Crystal, Symmetry, Case, Functional, Remark, Result, measured
Sr2AlVO6, "Fm-3m, No. 225", -, DFT (r2SCAN), -, D_calc 5.30 g/cm³; E_compound − E_competing phases 78 meV per atom; crystal binding energy relative to isolated atoms 6.01 eV atom⁻¹, -
Li4Sr3CaGa3AlN8, "Pm, No. 6", -, DFT (r2SCAN), -, electronic contribution to the dielectric constant from r2SCAN 5.38, -
NiBe3, "Pm-3m, No. 221", -, DFT (r2SCAN), -, average volume per atom 8 A^3/atom, -
TlCuZn14S16, P3m1, -, r²SCANh, -, formation energy -0.9 eV atom⁻¹, -
Cs2Ca6Ag2SnSb3, "P4mm, No. 99", -, r²SCAN+rVV10, -, average volume per atom 33 A^3/atom, -
SrCu2SiSe4, "I222, No. 23", (011) face, DFT (r2SCAN), perhaps lowered by a distortion, E_surf 0.3 J m-2, -
Sr5O4(O2), C2/m, -, HSEsol, -, calculated band gap 4.6 eV, -
(SF6)(F2), C2/m, (001) surface, r²SCAN+rVV10, -, E_surf 0.1 J m-2, -
BSCl, "P321, No. 150", -, optB86b-vdW, -, total magnetic moment per atom 0.0 Bohr magnetons per atom, -
Bi2Al4O9, Pbam, -, DFT (PBEsol), -, average volume per atom 12 A^3/atom, volume = 11.91 Å³/atom (diffraction)
RbPbBiTeO6, "Pmn2_1, No. 31", -, DFT (r2SCAN), -, average volume per atom 15 A^3/atom, -
AgBiSe2, Fd-3m, -, DFT (r2SCAN), -, D_calc 7.91 g/cm³; E_compound − E_competing phases 0 meV per atom; crystal binding energy relative to isolated atoms 2.87 eV atom⁻¹, "AgBiSe2 (P-3m1): density = 7.95 g/cm³ (300 K, X-ray density)"